We ran r2SCAN+D4 on green phase BaCuO5Yb2 and found that its formation energy per atom is -2.81 eV per atom.
We ran SCAN on Mg3N4SiSr (I41/a) and found that its formation energy per atom is -1.21 eV per atom.
We ran PET-OMATPES (a learned potential that was trained on r2SCAN), at its own relaxed structure and not DFT's on cubic BaTiO3 (Pm-3m) and found that its volume is 12.8 Å3/atom. Experiment gives it a volume of 12.86 Å³/atom (diffraction).
When ZrCl3 (P63/mcm) is calculated with PET-OMat (a learned potential that was trained on PBE), at its own relaxed structure and not DFT's, the formation energy per atom is -1.75 eV per atom. In experiments on ZrCl3 (ZrI3 type), the formation enthalpy is -710 kJ/mol.
When CuInTe2 (I-42d) (on the r2SCAN+rVV10 structure) is calculated with r2SCAN+rVV10 with independent particles and r2SCAN+rVV10's gap (remark: at long wavelengths), the optical refractive index is 3.49 and the birefringence is 0.105. Experiment gives it a refractive index of 3.4 (chalcopyrite).
We ran HSEsol on Sm2O3 (C2/m) (remark: 4f levels left out) and found that its calculated direct band gap is 5.36 eV. In experiments on Sm2O3 (B-form, C2/m), the optical gap is 5.04 eV (film, 298 K, UV absorption edge).
We ran hybrid DFT (HSE06) on CaC2-type BaO2 and found that its formation energy per atom is -1.91 eV per atom. Measurements on BaO2 (I4/mmm) find a formation enthalpy of -629.7 kJ/mol (298 K).
When delafossite CrO2Pd is calculated with PBE+U, the volume is 11.6 Å3/atom.